First-principles data

MgNSbSi (space group P3m1, #156), uniaxially strained by +1% along [0001] | revPBE | theoretical smallest direct gap 0.223 eV
Gd2CuO4 (space group I4/mmm), +3% biaxial strain in the (001) plane | PBE | net magnetic moment 1.99 μB per atom
rock-salt scandium bismuthide (space group Fm3̄m, #225) | RPBE | volume 28.2 Å³ per atom
Ge₄NiRu (space group R3̄m, #166) | LDA (remark: doubtful: it includes the strain energy of another functional's geometry) | formation energy -0.16 eV per atom
BiSeCl (space group Pnma), +3.38% shear strain between [010] and [001] | PBE | hole mass (harmonic mean over directions) 1.003 m_e
Co₆Ge₆Mg (space group P6/mmm, #191) | PBE | density 7.882 g/cm³ | mean distance to the nearest neighbour 2.447 Å | lattice constant a 5.066 Å | lattice constant c 7.713 Å | mean distance from the Mg site to its 20 nearest neighbours 3.047 Å [experiment: a = 5.071, c = 7.745 Å (diffraction)]
ordered Hg₀.₅Cd₀.₅Cl₂, two-dimensional structure | PBEsol | electron affinity 4.83 eV
ordered Sn₀.₅Ge₀.₅Sb₂Te₄ (space group Cm, #8), (001) biaxial strain, ε = -1.2% | PET-OMat-S+D3(BJ) (machine-learned potential) | energy relative to the unstrained cell 2.066 meV/atom | mean in-plane stress, positive in tension -0.814 GPa
Cs₃F₅Pd (space group P4/mbm, #127) | PBE | volume 24.4 Å³ per atom
As₂Ba₂Ca (space group Cmc2₁, #36), (001) biaxial strain, ε = +3.6% | PBEsol | volume 35.6 Å³ per atom
silicon dioxide (space group P6₄22, #181), uniaxially strained by +0.5% along [112̄0] | Tersoff (force field) | volume 14.3 Å³ per atom [experiment: unstrained SiO2 (P6222): volume 13.23 Å³/atom (diffraction)]
CoNiSn₂ (space group Pmm2, #25) | r2SCAN | net magnetic moment 0.26 μB per atom
Mg₄O₇Zn₃ (space group R3̄m, #166), R3̄m ordering, 29% unlike pairs | rigid-ion Morse (force field) | energy relative to the R-3m order with 43% unlike pairs 0.135 meV/atom
LaYRu4Sb4 (space group C2/m), -0.75% uniaxial strain along [001] | PBE | volume 21.7 Å³ per atom
P₂PbSn (space group R3m, #160), (0001) biaxial strain, ε = +4.5% | r2SCAN+D3(BJ) | volume 32.8 Å³ per atom
ordered Al₀.₇₅In₀.₂₅N (space group Cm, #8), uniaxially strained by +0.75% along [010] | mBJ | theoretical band gap 3.25 eV